{"compound": "monoclinic Ni3RuSi4", "space_group": "No. 6", "system": "(001) biaxial strain, ε = +0.5%", "method": "GFN1-xTB (tight binding)", "energy relative to the unstrained structure [meV/atom]": 0.426, "mean in-plane stress (negative in compression) [GPa]": 0.759}
{"compound": "tetragonal Ag2CeGe2", "space_group": "No. 139", "observed": "ordered moment = 1.23 μB (for Ce, roughly, in an amplitude-modulated spin-density wave, at 1.5 K, by neutron diffraction, on a single crystal)", "method": "PBEsol", "largest single-site spin moment (m_max) [μB]": 0.659}
{"compound": "cubic elemental antimony", "space_group": "No. 221", "observed": "volume = 31.55 Å³/atom (diffraction)", "method": "PBEsol", "atomic volume [Å³ per atom]": 28.7}
{"compound": "cubic thallous bromide", "space_group": "No. 216", "observed": "TlBr (cubic, Pm-3m): hole mass = 0.7 m_e (polaron)", "method": "PBE", "harmonic average of the effective mass of holes over crystal directions [m₀]": 1.468}
{"compound": "GeSc2Se4", "system": "nanosheet, biaxial strain ε∥ = -0.75%", "method": "r2SCAN+rVV10", "energy relative to the unstrained structure [meV/atom]": 1.101, "avg. in-plane σ2D (tension > 0) [N/m]": -1.199}
{"compound": "tetragonal NiLa2SiO6", "space_group": "No. 123", "method": "WC", "remark": "not the ground state", "electronic DOS in a window of about ±0.2 eV centered on the Fermi energy [states/eV per atom]": 0.162, "spin polarisation near the Fermi level [%]": -49.83, "largest single-site spin moment (m_max) [μB]": 0.511}
{"compound": "monoclinic Sn2BiNaO6", "space_group": "No. 12", "method": "PBE", "formation energy from the elements [eV atom⁻¹]": -1.43}
{"compound": "cubic AlGd3C", "space_group": "No. 221", "system": "+1% biaxial strain parallel to (001), zero out-of-plane strain", "method": "r2SCAN", "computed VBM–CBM gap [eV]": 0.00}
{"compound": "LaPd", "space_group": "Cmcm", "method": "SCAN", "electronic DOS in a window of about ±0.2 eV centered on the Fermi energy [states/eV per atom]": 0.725, "mean Fermi velocity ⟨vF⟩ [10⁵ m/s]": 5.272}
{"compound": "orthorhombic Ni4Pt4CoFe3", "space_group": "No. 25", "system": "uniaxially strained by -1% along [100]", "method": "PBEsol", "net magnetization [Bohr magnetons per atom]": 1.26}
{"compound": "cubic Co2Sr", "space_group": "No. 227", "method": "LDA", "formation energy from the elements [eV atom⁻¹]": 0.37}
{"compound": "rhombohedral InScO3", "space_group": "No. 155", "system": "(0001) biaxial strain, ε = -3%", "method": "PBE", "atomic volume [Å³ per atom]": 12.2}
{"compound": "tetragonal SrSe2", "space_group": "No. 140", "method": "SevenNet-0 (machine-learned potential)", "polycrystalline shear modulus in the Voigt-Reuss-Hill approximation [GPa]": 10.97, "polycrystalline Young's modulus (Hill) [GPa]": 30.02, "C11 [GPa]": 53.84, "C12 [GPa]": 37.84, "C13 [GPa]": 27.32, "C33 [GPa]": 51.72}
{"compound": "hexagonal VZnNa2O4", "space_group": "No. 187", "method": "PW91", "atomic volume [Å³ per atom]": 13.4}
{"compound": "monoclinic ordered Ge1.5Si1.5N4", "space_group": "No. 6", "method": "HSEsol", "computed VBM–CBM gap [eV]": 4.59}
{"compound": "GeSe", "system": "sheet", "method": "PBEsol", "lattice constant a [Å]": 3.940, "b lattice parameter [Å]": 4.069, "avg. NN distance rNN [Å]": 2.505, "height difference Δz between the highest and lowest atoms [Å]": 2.651, "minimum first-shell distance around Se [Å]": 2.505, "longest Se bond length in the first coordination shell [Å]": 2.667}
{"compound": "ZnSnO2", "space_group": "P4mm", "method": "r2SCAN", "computed Eg^dir [eV]": 2.045}
{"compound": "trigonal GeSi5", "space_group": "No. 156", "system": "(0001) biaxial strain, ε = +1.5%", "method": "Tersoff (force field)", "energy relative to the unstrained structure [meV/atom]": 5.879, "mean in-plane stress (negative in compression) [GPa]": 3.015}
{"compound": "monoclinic Zr2HfSiO8", "space_group": "No. 6", "method": "HSE06", "computed Eg^dir [eV]": 4.472}
{"compound": "tetragonal PbSrBr4", "space_group": "No. 129", "method": "r2SCAN+D3(BJ)", "remark": "doubtful", "harmonic average of the effective mass of holes over crystal directions [m₀]": 1.668}
{"compound": "cubic ordered Hf0.75Ti0.25N", "space_group": "No. 221", "system": "(001) biaxial strain, ε = +3%", "method": "SCAN", "computed VBM–CBM gap [eV]": 0.00}
{"compound": "sulvanite-type Cu3TaS4", "space_group": "P-43m", "system": "on the lattice of Cu3TaSe4", "method": "PET-OMAD-S (machine-learned potential)", "incompressibility [GPa]": 28}
{"compound": "tetragonal Ni6FeMn", "space_group": "No. 123", "system": "-2.25% biaxial strain parallel to (110), zero out-of-plane strain", "method": "PBEsol", "net magnetization [Bohr magnetons per atom]": 1.16}
{"compound": "cubic Co3Ir", "space_group": "No. 221", "method": "PET-OMat-S (machine-learned potential)", "remark": "without LO-TO splitting", "top zone-centre optical mode [1/cm]": 205}
{"compound": "orthorhombic PbPd2ZrCa", "space_group": "No. 65", "system": "pressurized to 3 GPa", "method": "PBEsol", "electronic DOS in a window of about ±0.2 eV centered on the Fermi energy [states/eV per atom]": 0.504}
{"compound": "trigonal TaMoS3Se", "space_group": "No. 156", "method": "PBE+D3(BJ)", "formation energy from the elements [eV atom⁻¹]": -1.00}
{"compound": "trigonal ordered In0.125Ga0.625Al0.25S", "space_group": "No. 156", "method": "PBE+D3(BJ)", "formation energy from the elements [eV atom⁻¹]": -0.75}
{"compound": "tetragonal ordered Hf0.5Ti0.5O2", "space_group": "No. 119", "system": "uniaxially strained by +2% along [001]", "observed": "Hf0.5Ti0.5O2 (orthorhombic, Pbcn): optical gap = 3.42 eV (film, as deposited, indirect allowed transition, XPS Hf:Ti 0.48:0.52, optical absorption)", "method": "RPBE", "computed VBM–CBM gap [eV]": 2.23}
{"compound": "HgBr2", "system": "sheet", "method": "PBE+D3(BJ)", "computed Eg^dir [eV]": 2.296}
{"compound": "HfO2", "space_group": "Pbcn", "system": "at 6 GPa", "method": "r2SCAN", "harmonic average of the effective mass of holes over crystal directions [m₀]": 2.449}
{"compound": "rhombohedral BiTi2LaO6", "space_group": "No. 155", "method": "WC", "electronic DOS in a window of about ±0.2 eV centered on the Fermi energy [states/eV per atom]": 0.407}
{"compound": "orthorhombic ordered Ba0.5Sr0.5Zr0.5Ti0.5O3", "space_group": "No. 25", "method": "HSE06", "computed VBM–CBM gap [eV]": 3.95}